Simulation summary

CAM-B3LYP predicts that trigonal Sc6SeTe8 [P3m1] has a calculated band-gap energy of 3.68 eV. PBEsol predicts that cubic NbCo2Ag [Pm-3m] has a ΔH_f of 0.10 eV per atom. PBEsol gives tetragonal Rb2InH5 [P4/mmm] (on the lattice of K2InH5) a mean nearest-neighbour distance of 2.158 Å and an average distance from the Rb site to its 10 nearest neighbors of 2.891 Å. In experiments on TaNi3 (Pmmn), the volume is 12.22 Å³/atom (diffraction). EAM (force field) predicts that monoclinic TaNi3 has an atomic volume of 11.9 Å³/atom. r2SCAN predicts that rhombohedral Pb3SnMgTe5 [R3m] (-3% uniaxial strain along [11-20]) has a conduction-band effective mass of 0.24 m_e. MACE-MPA-0 (machine-learned potential) predicts that trigonal NiAgPd2Sn2 [P3m1] has a lowest zone-centre optic mode frequency (negative when imaginary) of 59.64 cm⁻¹. Experiment gives CuCl (F-43m) a volume of 19.90 Å³/atom (diffraction). PET-MAD-S 1.6 (machine-learned potential) predicts that zinc-blende CuCl has an atomic volume of 19.1 Å³/atom. MACE-MPA-0 (machine-learned potential) predicts that tetragonal NaCd2GaO4 [I-42m] has a C44 of 42.51 GPa, a ν_VRH of 0.360, an aggregate compressional wave velocity V_P of 4.597 km/s, a v_t (polycrystal) of 2.152 km/s and a Debye temperature from elastic wave velocities of 290.7 K. MEAM (force field) predicts that orthorhombic Fe7Pt [Cmmm] (-2% biaxial strain in the (010) plane) (remark: doubtful: it relaxed to a cell whose proportions differ from the given one's by over 8%) has an energy difference ΔE with respect to the unstrained lattice of 10.15 meV per atom and an average in-plane stress (tensile positive) of -6.939 GPa. MS-B86bl gives Lu4ScCd5 [P4/mmm] an electronic DOS in a window of about ±0.2 eV centered on the Fermi energy of 0.709 states/eV per atom. MS2 gives orthorhombic Cs4Ag2PAs [Amm2] (+1.6% biaxial strain in the (100) plane) a calculated minimum direct band gap of 1.230 eV. r2SCAN predicts that cubic Al3S4 [P-43m] has a calculated band-gap energy of 0.00 eV.